Calculated properties

Crystal, Space group, Functional, Remark, Result, experiment
Sr13Ni8O16(PO4)8, C2/m, r2SCAN+U, -, mass density 4.46 g/cm^3; energy above the lowest-energy combination of other phases 55 meV per atom; N(EF) 0.21 per eV per atom, -
KH2AsO4, Fdd2, "G0W0 from r2SCAN, before the exciton", -, calculated fundamental gap from G0W0 without electron–hole interaction 7.76 eV, -
hP16-WB₃, -, r²SCAN, -, mass density 9.81 g/cm^3; energy above the lowest-energy combination of other phases 11 meV per atom; cohesive energy 6.94 eV/atom; N(EF) 0.06 per eV per atom, -
Ba₂MnSb₂, Ibam, r2SCAN+rVV10, -, volume per atom 36.1 Å³ per atom, -
TaOsGe, Ima2, r²SCAN, -, compression modulus 247 GPa, -
KIBr2, Pnma, HSE, -, "calculated smallest direct band-gap energy Eg,dir 2.95 eV", -
FeOBr, Pmmn, r2SCAN+U+rVV10, -, formation enthalpy -1.23 eV/atom, -
K6VBiTe3, P63mc, r²SCAN, the magnetic order is undecided, magnetic moment per atom 0.18 μB/atom, -
CuGeO3, Cc, GGA-PBEsol, -, frontier d bandwidth Wd 1.68 eV; largest hopping integral in the frontier d bands 0.203 eV; dimensionality of the strong-hopping network 2; variation in orbital energy among the frontier d orbitals 0.00 eV, -
AuScO₂, P6₃/mmc, r²SCAN, -, compression modulus 150 GPa, -
LuHf2O4(AsO4), I-42m, r²SCAN, -, formation enthalpy -3.16 eV/atom, -
Rb₃Co₂O₅, Pm, r2SCAN+U, -, mass density 3.90 g/cm^3, -
AgMgF₃, R3̄c, HSE, -, volume per atom 12.2 Å³ per atom, -
KNiO₂, C2/m, r2SCAN+U, -, energy above the lowest-energy combination of other phases 1 meV per atom, -
ScZrFe₄, F4̄3m, r²SCAN, -, formation enthalpy -0.21 eV/atom, -
CsCdBr₃, P6₃/mmc, GGA-PBE, -, volume per atom 37.4 Å³ per atom, "CsCdBr3 (P63mc): volume 34.87 Å³/atom (293 K, diffraction)"